r2SCAN run on LaNiTeO6 (P312) finished: volume per atom = 13.1 Å^3/atom
r2SCAN+U+rVV10 run on Zn2WO4 (C2/c) finished: volume per atom = 13.2 Å^3/atom
HSE06 run on CaPt3O6 (Cmmm) finished: volume per atom = 11.7 Å^3/atom
HSEsol run on Tl24Zn7SnCl40 (Cm), no spin finished: volume per atom = 28.1 Å^3/atom
r2SCAN run on ZrCo4Ga3 (P4/mmm) finished: volume per atom = 12.8 Å^3/atom
r2SCAN run on Mg2Ir5GeB2 (P4/mbm) finished: volume per atom = 12.9 Å^3/atom
r2SCAN run on HfNb7Si8O32 (I-42m) finished: volume per atom = 10.7 Å^3/atom
r2SCAN run on Gd2Os (I4/mmm) finished: volume per atom = 26.1 Å^3/atom
r2SCAN run on Ti2Ni3Zn (P-3m1) finished: volume per atom = 12.7 Å^3/atom
r2SCAN run on SrIr2P2 (P3221) finished: volume per atom = 18.6 Å^3/atom
r2SCAN+rVV10 run on Rb6HgS4 (P63mc) finished: volume per atom = 33.2 Å^3/atom
r2SCAN run on Ru5Ir4 (R-3m) finished: volume per atom = 13.8 Å^3/atom
HSE06 run on tantalum dioxide (TaO2) (I41/a), NSP calculation finished: volume per atom = 11.7 Å^3/atom; vs expt.: TaO2 (I41/a): volume 11.31 Å³/atom (diffraction)
r2SCAN+rVV10 run on La3NbSb5 (P63/mcm) finished: volume per atom = 27.6 Å^3/atom
r2SCAN run on Zr2BS MAX phase finished: volume per atom = 16.5 Å^3/atom
r2SCAN run on TmMgGa (P-62m) finished: volume per atom = 21.6 Å^3/atom; vs expt.: volume 21.75 Å³/atom (diffraction)
r2SCAN run on ScAl7V24O72 (P-1) finished: volume per atom = 14.7 Å^3/atom
r2SCAN run on FePd23Sb12Te12 (R3) finished: volume per atom = 21.2 Å^3/atom
r2SCAN+rVV10 run on Mg4VN4 (P-1) finished: volume per atom = 11.4 Å^3/atom
r2SCAN+rVV10 run on Sc6Sn2O (Fm-3m) finished: volume per atom = 19.8 Å^3/atom
r2SCAN run on InSiS3 (P-31m) finished: volume per atom = 23.0 Å^3/atom
r2SCAN run on FeCo5 (P4/mmm) finished: volume per atom = 11.1 Å^3/atom
revTPSS run on TaNi6Al (P63/mmc) finished: volume per atom = 11.3 Å^3/atom
r2SCAN run on Ca4Ni3C4N (C2/m) finished: volume per atom = 15.3 Å^3/atom
r2SCAN run on NaCaAl(PO4)(OH)F2 (P21/m) finished: volume per atom = 10.8 Å^3/atom
r2SCAN run on Y6Cu2Ag (Immm) finished: volume per atom = 25.9 Å^3/atom
r2SCAN run on ScGeO (P4/nmm) finished: volume per atom = 15.6 Å^3/atom
r2SCAN run on Cu2ZnAl (Pmm2) finished: volume per atom = 12.8 Å^3/atom
r2SCAN run on Zr2TaB6 (P6/mmm) finished: volume per atom = 9.8 Å^3/atom
r2SCAN0 run on NaCa7(O2)8 (P1) finished: volume per atom = 12.4 Å^3/atom
r2SCAN run on PdSiSe3 (C2/m) finished: volume per atom = 31.3 Å^3/atom
r2SCAN+rVV10 run on Cu7Zn4Ge (P-1) finished: volume per atom = 12.3 Å^3/atom